{"compound": "cubic NiS (nickel(II) sulfide)", "space_group": "Fm-3m", "system": "(110)-oriented surface, 9.9 Å slab", "method": "PET-OMat-S (machine-learned potential)", "surface energy [J/m²]": 0.58}
{"compound": "LaO", "space_group": "Fm-3m", "system": "(110) surface, 5.4 Å film", "method": "SevenNet-l3i5 (machine-learned potential)", "surface energy [J/m²]": 0.86}
{"compound": "orthorhombic TaWSi4", "space_group": "Cmmm", "system": "(100)-oriented surface, 6.9 Å slab", "method": "PBEsol", "work function [eV]": 4.32}
{"compound": "Ga3PAsSb", "space_group": "P3m1", "system": "(11-20) surface, 4.1 Å film", "method": "PBEsol", "mean distance to the nearest neighbour [Å]": 2.388, "distance between the film's outermost nuclei [Å]": 2.986, "shortest distance between two atoms [Å]": 2.291}
{"compound": "H-phase Ti2AlN", "method": "LDA", "density of states within about 0.4 eV of the Fermi level [states/eV per atom]": 0.442}
{"compound": "tetragonal RuIrGeSi", "space_group": "P4mm", "system": "(110)-oriented surface, 10.3 Å slab", "method": "LDA", "density of states within about 0.2 eV of the Fermi level [states/eV per atom]": 0.505}
{"compound": "monoclinic Mg2Cd2Se3S", "space_group": "Cm", "method": "PBE+D3(BJ)", "mean electron effective mass [electron masses]": 0.15}
{"compound": "orthorhombic La4N2S3", "space_group": "Pnnm", "system": "(100)-oriented surface, 10.2 Å slab", "method": "PBE", "electron affinity [eV]": 3.21}
{"compound": "orthorhombic Mg2CdZn2Te5", "space_group": "Imm2", "system": "(010)-oriented surface, 4.4 Å slab", "method": "r2SCAN", "ionization potential [eV]": 5.79}
{"compound": "AlIn3Se4", "system": "two-dimensional (2D) nanosheet", "method": "r2SCAN", "remark": "doubtful", "electron affinity [eV]": 3.62}
{"compound": "ε-iron monosilicide", "space_group": "P213", "method": "PBE", "calculated band gap [eV]": 0.16, "measured": "band gap = 0.06 eV (cubic, single crystal, electrical resistivity)"}
{"compound": "orthorhombic Sc3AlN4", "space_group": "Cmmm", "system": "Ge_N (next to 1 Al and 5 Sc), 1/16 substitution", "method": "PBEsol", "calculated gap between filled and empty levels [eV]": 0.000}